Calculated properties

| Formula | Space group | Case | Method | Result | experiment |
|---|---|---|---|---|---|
| Cs2CuFeCl6 | I4/mmm | - | r²SCAN | density 3.85 g/cc; cohesive energy (E_coh) 3.30 eV atom⁻¹ | - |
| monoclinic Fe2O12Se4Sr | P2/m | - | r2SCAN+U | computed smallest direct gap 2.65 eV | - |
| BaAuTeF | P4/nmm | - | r2SCAN+rVV10 | computed smallest direct gap 0.87 eV | - |
| cubic CuTcTi2 | Fm-3m | - | r²SCAN | formation enthalpy -0.34 eV atom⁻¹ | - |
| rhombohedral B2CaHfO6 | R-3c | - | PBE | net magnetization 0.00 Bohr magnetons per atom | - |
| monoclinic CaNi2O6Pt | C2 | - | r²SCAN | largest local moment 1.60 Bohr magnetons; magnetic polarization J 0.00 T; energy of the lowest non-ferromagnetic order relative to the ferromagnetic state -3.8 meV per magnetic atom | - |
| AgTe2I | P21/c | - | r2SCAN+rVV10 | formation enthalpy -0.15 eV atom⁻¹ | - |
| LiCrMoCl7 | Pc | - | r²SCAN | formation enthalpy -1.50 eV atom⁻¹ | - |
| orthorhombic AlCs2FeO4 | Pmn21 | - | PBE | largest local moment 3.54 Bohr magnetons; magnetic polarization J 0.00 T; energy of the lowest non-ferromagnetic order relative to the ferromagnetic state -27 meV per magnetic atom | - |
| orthorhombic niobium oxynitride | Pmmn | - | PBE | net magnetization 0.00 Bohr magnetons per atom | - |
| LuZrNS2 | P21/c | - | HSE06 | V/N 17.8 Å^3/atom | - |
| cubic LiNNa2 | Fm-3m | - | r²SCAN | V/N 12.9 Å^3/atom | LiNNa2 (P6/mmm): volume = 14.55 Å³/atom (diffraction) |
| YCrSbO6 | P312 | - | r2SCAN+U | density 5.42 g/cc; formation energy with respect to competing phases 52 meV/atom | - |
| monoclinic indium niobate | P2/c | - | PBE | net magnetization 0.00 Bohr magnetons per atom | - |
| orthorhombic cobalt oxide hydroxide | Pmn21 | - | r²SCAN | density 5.60 g/cc; formation energy with respect to competing phases 14 meV/atom; cohesive energy (E_coh) 4.42 eV atom⁻¹ | CoO(OH) (R-3m): density = 4.6 g/cm³ |
| beryl (Be3Al2Si6O18) | - | - | r²SCAN | formation enthalpy -3.08 eV atom⁻¹ | formation enthalpy = -9007 kJ/mol (beryl, 298 K) |
| orthorhombic Ge6PtY2 | Amm2 | - | r²SCAN | density 7.41 g/cc; formation energy with respect to competing phases 94 meV/atom; cohesive energy (E_coh) 4.70 eV atom⁻¹; Fermi-level density of states 0.23 per eV per atom | - |
| CaHf(PO4)2 | C2/m | - | HSE06 | computed smallest direct gap 6.24 eV; density 4.26 g/cc | - |
| rhombohedral Ca5F16Ti3 | R-3m | - | r²SCAN | V/N 12.6 Å^3/atom | - |
| NaMnCl4 | R-3 | transition: Curie | r2SCAN+U fit to orders | Curie-Weiss temperature from energy mapping 121 K; magnon band width W_mag (fit to spin configurations) 29 meV; Dsw (energy-mapping method) 66 meV Å² | - |
| rhombohedral AlF6Ni | R-3 | - | r2SCAN+U | largest local moment 2.27 Bohr magnetons; magnetic polarization J 0.00 T; energy of the lowest non-ferromagnetic order relative to the ferromagnetic state -3 meV per magnetic atom | - |
| tetragonal holmium tetraboride | P4/mbm | - | PBE | shear modulus G 140 GPa; Young's modulus of elasticity 334 GPa | - |
| Tl5S2Cl | I4/mcm | - | r2SCAN+rVV10 | net magnetization 0.00 Bohr magnetons per atom | - |
| monoclinic BiBr6Rb3 | P21/c | - | r2SCAN+rVV10 | V/N 38.5 Å^3/atom | - |
| Ag2FeIO6 | R-3 | - | r2SCAN+rVV10 | net magnetization 0.00 Bohr magnetons per atom | - |
| tetragonal Co2F7Fr | P4/mmm | - | r2SCAN+U fit to orders, Monte Carlo | antiferromagnetic ordering temperature T_N by total-energy mapping 371 K | - |
| ThNiSi | I41md | - | r²SCAN | bulk modulus K 128 GPa | - |
| tetragonal HgPPt5 | P4/mmm | - | r²SCAN | formation enthalpy -0.25 eV atom⁻¹ | - |
| orthorhombic AgF6Ti | Pmc21 | - | r2SCAN+U | formation enthalpy -2.63 eV atom⁻¹ | - |
| monoclinic Cr3FeS6 | P21/m | - | r²SCAN | net magnetization 0.40 Bohr magnetons per atom | - |
| NiCoO2 | P4/mmm | - | r²SCAN | net magnetization 0.00 Bohr magnetons per atom | - |
| monoclinic barium monoferrite | P21 | - | r2SCAN+U | largest local moment 3.67 Bohr magnetons; magnetic polarization J 0.00 T; energy of the lowest non-ferromagnetic order relative to the ferromagnetic state -306 meV per magnetic atom | BaFe2O4 (Cmc21): ordered moment = 4.58 μB (for Fe) |